ScGaAlN₃ (I4mm) (+1.6% strain along [001], no Poisson relaxation) was studied in PBE0, where its calculated E_gap equals 2.76 eV.
Within PET-OMAD-S (machine-learned potential), MoRh₂Al₃ (P4/mmm) is found to have a bulk modulus B of 188 GPa.
When CuO (C2/c) is measured, the volume is 9.85 Å³/atom (diffraction). CuO (F-43m) was studied in DFT-LDA, where its cell volume per atom equals 10.7 Å³ per atom.
Sc₆SiGeC₂ (Fm3̄m) ((001) in-plane biaxial strain of -1.6%) was studied in DFT (PBEsol), where its cell volume per atom equals 16.4 Å³ per atom.
Ca₂AgSi (Fm3̄m) was studied in DFT-LDA, where its cell volume per atom equals 21.9 Å³ per atom.
Within WC, In₂GaP₃ (R3) is found to have a CBM effective mass of 0.07 m₀.
Within r2SCAN0, Al₄Se₃S₃ (Cm) (remark: doubtful: it includes the strain energy of another functional's geometry) is found to have a mixing enthalpy with respect to P3m1 Al₂Se₃ and P3m1 Al₂S₃ of 12.16 meV atom⁻¹.
Within PBEsol+DMFT, LaYMn₂Co₂P₄ (C222) is found to have a maximum long-time d-shell magnetic moment in the paramagnetic phase of 0.232 μ_B, a highest instantaneous on-site magnetic moment of the d electrons of 1.877 μ_B and a mass enhancement factor of 1.245.
BeCuAgGeS₄ (I4̄) was studied in MVS, where its calculated minimum vertical band gap equals 1.246 eV.
BiSe2S3F (P1) was studied in rVV10, where its cell volume per atom equals 25.0 Å³ per atom.
Within r2SCAN+D3(BJ), gamma-InSe (R3m) is found to have a min. optical phonon freq. at Γ (imag. as negative) of 40.55 cm-1.
LiLa₂CuO₂Te₂ (P4̄m2) was studied in r2SCAN meta-GGA, where its calculated E_gap equals 2.05 eV.